Ba5B3O9F (space group Cm, no. 8) by DFT (r2SCAN) -> electron effective mass m* 0.61 m_e
Ga3BN3P (space group Cm, no. 8), under 9 GPa by WC -> computed bandgap 0.0 eV
Lu3CoO (space group R-3c) by PET-OMat-S (machine-learned potential) (remark: without LO-TO splitting) -> maximum zone-center phonon frequency (no LO-TO splitting) 377 1/cm
Mg3Zn3S5Se (space group P1, no. 1) by hybrid DFT (HSE06) -> computed direct gap Eg,dir 3.710 eV
Fr9Bi2Sb (space group Immm), -1.5% biaxial strain in the (010) plane by hybrid DFT (HSE06) -> computed direct gap Eg,dir 0.469 eV, energy relative to the unstrained structure 0.431 meV/atom, mean biaxial stress (tension positive) -0.083 GPa
Cu2SiS2Se (space group Imm2) by DFT-PBEsol -> unit-cell edge length a 3.740 Å, cell length b 10.98 Å, c-axis lattice parameter 5.313 Å, crystal density 4.539 g cm⁻³, average nearest-neighbor distance 2.204 Å
CaLiP (space group P63/mmc) by DFT-PBEsol -> frequency of the lowest Γ-point optical mode (negative values denote imaginary frequencies) 91.04 1/cm
monoclinic InTaO4, under +0.75% shear between [100] and [010] by DFT (r2SCAN) -> average nearest-neighbor distance 1.966 Å, min. Ta–1NN distance 1.895 Å, d_max from Ta to its first coordination shell 2.138 Å
AuCu4Mg3Zn (space group Fmm2, no. 42) by DFT-PBEsol -> electronic DOS in a window of about ±0.2 eV centered on the Fermi energy 0.293 states/eV per atom
FePd (space group Pm-3m, no. 221) by MEAM (force field) (remark: not the ground state) -> C11 -309.7 GPa, C12 359.6 GPa, C44 92.99 GPa
MgZnAsH (space group R-3m, no. 166) by MACE-MPA-0 (machine-learned potential) -> C44 17.62 GPa, Poisson's ratio (Voigt–Reuss–Hill average) 0.347, vL (polycrystal) 4.322 km s⁻¹, isotropic aggregate VS 2.093 km s⁻¹, Debye temperature ΘD from the average sound velocity 278.9 K
La2Cu6In (space group P-3m1) by DFT (r2SCAN) -> enthalpy of formation -0.2 eV per atom
SnInO4 (space group I-4m2) by DFT (r2SCAN) -> electronic DOS in a window of about ±0.2 eV centered on the Fermi energy 1.107 states/eV per atom
CdAl4Sb4Se (space group R3m, no. 160) by DFT (r2SCAN) -> electron effective mass m* 0.15 m_e
C8H6BrN (space group P-1) by rVV10 -> volume per atom 11 Å³/atom; vs observed: volume 12.22 Å³/atom (296 K, diffraction)
Ti5Te4 (space group I4/m, no. 87), +1.6% (100) biaxial strain by DFT (r2SCAN) -> volume per atom 22 Å³/atom; vs observed: unstrained Ti5Te4 (I4/m): volume 21.65 Å³/atom (diffraction)
LaWO4 (space group C2/c, no. 15) by DFT-PBEsol -> volume per atom 13 Å³/atom
Sc3P2Bi (space group P63/mmc, no. 194) by MACE-MPA-0 (machine-learned potential) -> volume per atom 21 Å³/atom
HfVS3Te (space group P3m1, no. 156), +1.5% (0001) biaxial strain by PBEsol+DMFT -> largest paramagnetic-state d-shell local moment at long times 1.276 Bohr magnetons, maximum equal-time d-shell moment 2.141 Bohr magnetons, ratio of the quasiparticle effective mass to the band mass 2.360
Sr2IrPtGa4 (space group Amm2, no. 38), -1.5% (001) biaxial strain by DFT (LDA) -> computed bandgap 0.0 eV
Nb3Pd (space group Pm-3n, no. 223) by SevenNet-0 (machine-learned potential) -> vL (polycrystal) 5.233 km s⁻¹, isotropic aggregate VS 2.100 km s⁻¹, Debye temperature ΘD from the average sound velocity 271.7 K
IrNiPd4 (space group Amm2), +0.75% biaxial strain in the (001) plane by DFT-PBEsol -> computed bandgap 0.0 eV
Cu3AsS4 (space group P-43m), -2% biaxial strain in the (111) plane by PET-MAD-S 1.6 (machine-learned potential) -> volume per atom 18 Å³/atom; vs observed: unstrained Cu3AsS4 (Pmn21): volume 18.37 Å³/atom (diffraction)
Nb2TaC2 (space group C2/c, no. 15) by WC -> electronic DOS in a window of about ±0.2 eV centered on the Fermi energy 0.382 states/eV per atom